C1 Cu1 S2 V2 (P3m1, No. 156); PET-OMAD-S (machine-learned potential) (remark: without LO-TO splitting); highest Γ-point phonon frequency: 642 cm-1
Al1 Mo1 Ti1 (P63/mmc, No. 194); DFT-HSE06 (remark: without LO-TO splitting); highest Γ-point phonon frequency: 394 cm-1
C1 Si3 Ta8 (P-3m1, No. 164); DFT-HSE06; volume per atom: 16.6 A^3/atom
PbSnSSe (Cm); DFT (LDA); Voigt–Reuss–Hill shear modulus: 20.22 GPa; VRH Young's modulus: 51.78 GPa; Poisson's ratio (Voigt–Reuss–Hill average): 0.280; longitudinal wave velocity of the polycrystalline aggregate: 3.016 km/s; polycrystalline shear wave velocity: 1.666 km/s
Cr1 Ga2 (P6/mmm, No. 191); DFT-r2SCAN; calculated band gap E_g: 0.00 eV
Al5N2PAs2 (R3m); DFT-r2SCAN; lowest zone-center optical phonon frequency (negative if imaginary): 58.87 cm-1
Pb1 Te1 (P63/mmc, No. 194); GFN1-xTB (tight binding) (remark: without LO-TO splitting); highest Γ-point phonon frequency: 162 cm-1; vs lab value: Pb1 Te1 (Fm-3m): highest zone-centre phonon 31.7 cm⁻¹ (a transverse optical mode, at 300 K)
Ba2 O6 Ti1 Zr1 (Fm-3m, No. 225), +1.5% axial strain along [111] at fixed cross-section; DFT-r2SCAN; calculated band gap E_g: 2.73 eV; vs lab value: unstrained Ba2 O6 Ti1 Zr1 (alloy, Pm-3m): band gap 3.3 eV (diffuse reflectance)